r2SCAN+rVV10 predicts that NaGeSbO5 [C2/c] has a modulus of rigidity of 50 GPa and a modulus of elasticity of 131 GPa.
r²SCAN predicts that KNaLaNbO5 [P4/nmm, No. 129] has a modulus of rigidity of 38 GPa and a modulus of elasticity of 98 GPa.
r²SCAN gives Co2VSe3 [P63/mmc, No. 194] a modulus of rigidity of 38 GPa and a modulus of elasticity of 100 GPa.
r2SCAN+U gives Mn3Nb6O11 [P-3m1] a modulus of rigidity of 77 GPa and a modulus of elasticity of 203 GPa.
PBEsol predicts that wurtzite mercury selenide has a modulus of rigidity of 14 GPa and a modulus of elasticity of 38 GPa. In experiments on HgSe (F-43m), the shear modulus is 14.8 GPa (isotropic average of measured elastic constants).
r2SCAN+rVV10 predicts that Bi2MgTe4 [R-3m, No. 166] has a modulus of rigidity of 19 GPa and a modulus of elasticity of 47 GPa.
r2SCAN+rVV10 predicts that triclinic Na4P4O12·4H2O has a modulus of rigidity of 15 GPa and a modulus of elasticity of 40 GPa.
r2SCAN+rVV10 predicts that AcAgBi2 [P4/nmm, No. 129] has a modulus of rigidity of 25 GPa and a modulus of elasticity of 65 GPa.
r²SCAN predicts that Co8Cu [I4/mmm] has a modulus of rigidity of 92 GPa and a modulus of elasticity of 240 GPa.
r2SCAN+U predicts that ZrVO4 [P2/c, No. 13] has a modulus of rigidity of 100 GPa and a modulus of elasticity of 262 GPa.
r²SCAN gives CuGePSe [Pca21, No. 29] a modulus of rigidity of 41 GPa and a modulus of elasticity of 105 GPa.
r²SCAN predicts that VNiAs [Pnma] has a modulus of rigidity of 77 GPa and a modulus of elasticity of 198 GPa.
r²SCAN gives TiPN3 [C2/c] a modulus of rigidity of 142 GPa and a modulus of elasticity of 354 GPa.
r²SCAN predicts that MAX-phase Mn2GaC has a modulus of rigidity of 97 GPa and a modulus of elasticity of 243 GPa.
r2SCAN+rVV10 gives MnNbOF5·4H2O [P21, No. 4] a modulus of rigidity of 16 GPa and a modulus of elasticity of 38 GPa.
r2SCAN+U gives InV3O8 [P1] a modulus of rigidity of 45 GPa and a modulus of elasticity of 123 GPa.
r²SCAN gives CsK2Cu3As2 [R-3m, No. 166] a modulus of rigidity of 14.2 GPa and a modulus of elasticity of 36 GPa.
r2SCAN+rVV10 gives Ta3Se2 [I4/mmm, No. 139] a modulus of rigidity of 46 GPa and a modulus of elasticity of 116 GPa.
r²SCAN gives Mn6RhPt [P4/mmm, No. 123] a modulus of rigidity of 77 GPa and a modulus of elasticity of 192 GPa.
r2SCAN+U predicts that YCu3Cr4O12 [Im-3] has a modulus of rigidity of 114 GPa and a modulus of elasticity of 295 GPa.
r²SCAN predicts that Sr3P6O6N8 [P-3, No. 147] has a modulus of rigidity of 57 GPa and a modulus of elasticity of 143 GPa.
r2SCAN+rVV10 predicts that SbTe [P-3m1] has a modulus of rigidity of 22 GPa and a modulus of elasticity of 53 GPa.
r²SCAN predicts that AgCuHgSiS4 [I-4, No. 82] has a modulus of rigidity of 22 GPa and a modulus of elasticity of 61 GPa.
r²SCAN predicts that KSbTeO6 [Imma, No. 74] has a modulus of rigidity of 87 GPa and a modulus of elasticity of 212 GPa.
r²SCAN predicts that ordered Ba1.5Sr0.5MgSi2O7 [Cm, No. 8] has a modulus of rigidity of 45 GPa and a modulus of elasticity of 115 GPa.
r²SCAN gives ilmenite-type MgSnO3 [R-3] a modulus of rigidity of 85 GPa and a modulus of elasticity of 216 GPa.
r²SCAN gives Ti7W6O30 [P3, No. 143] a modulus of rigidity of 66 GPa and a modulus of elasticity of 159 GPa.
r²SCAN predicts that Hf6InN [R-3, No. 148] has a modulus of rigidity of 61 GPa and a modulus of elasticity of 158 GPa.
r²SCAN gives MgHfO3 [R3c] a modulus of rigidity of 98 GPa and a modulus of elasticity of 247 GPa.
r²SCAN gives Ni3Rh4 [I4/mmm, No. 139] a modulus of rigidity of 116 GPa and a modulus of elasticity of 296 GPa.
r2SCAN+rVV10 predicts that Ag3AsS4 [Pmn21] has a modulus of rigidity of 13 GPa and a modulus of elasticity of 37 GPa.
r²SCAN predicts that Ti8C3N2 [C2/m, No. 12] has a modulus of rigidity of 117 GPa and a modulus of elasticity of 288 GPa.